ordered BaSe0.5S0.25Te0.25 [Pmmm, orthorhombic] by rev-vdW-DF2 → ΔHf -2.1 eV/atom
zinc-blende CdSe [F-43m] by r²SCAN → κl,avg (300 K) 9.144 W/(m·K), directionally averaged lattice thermal conductivity at room temperature without isotope scattering 9.484 W/(m·K) [observed: CdSe (P63mc): thermal conductivity = 9 W/(m K) (295 K)]
K2CdSnBi2 [P3m1] by PET-MAD-S 1.6 (machine-learned potential) → K0 18 GPa
NaLi2BiBr6 [R-3, rhombohedral] by PBEsol+D3(BJ) → harmonic average of the effective mass of holes over crystal directions 1.538 m_0
MgCd5S2Te4 [P3m1, trigonal] by PET-OMAD-S (machine-learned potential) → polycrystalline shear modulus in the Voigt-Reuss-Hill approximation 13.78 GPa, polycrystalline Young's modulus (Hill) 37.37 GPa, elastic stiffness c11 61.24 GPa, elastic stiffness c12 34.97 GPa, elastic stiffness c13 30.99 GPa, elastic stiffness c33 72.84 GPa
Co8N [Fm-3m, cubic] by r²SCAN → crystal density 8.736 g cm⁻³, average nearest-neighbour interatomic distance 2.025 Å, a 7.173 Å, avg. 1NN shell distance (Co site) 2.406 Å
Hf4Si2AsPTe4 [I-42m, tetragonal] by rVV10 → K0 50 GPa
cubic antiperovskite Sr3SnO, -1.6% uniaxial strain along [001] by PBEsol+D3 → elastic strain energy 2.138 meV atom⁻¹, axial stress under uniaxial loading (tensile positive) -1.704 GPa
ZrMo2O8 [C2/c], -0.8% uniaxial strain along [010] by B1WC → calculated bandgap 4.3 eV
Ti2IrGe5 [C222] by GGA-PBEsol (remark: without LO-TO splitting) → top zone-centre optical mode 297 cm^-1
SrNiGeZn2 [Cmcm] by r²SCAN (remark: without LO-TO splitting) → top zone-centre optical mode 249 cm^-1
CsVCl6 [R-3] by GGA-PBEsol → elastic stiffness c33 26.52 GPa, elastic stiffness c44 3.71 GPa, isotropic Poisson ratio (VRH) 0.305, speed of sound (longitudinal, polycrystalline) 2.353 km/s, transverse acoustic velocity vT in polycrystalline form 1.246 km/s, Debye temperature from elastic constants 138.6 K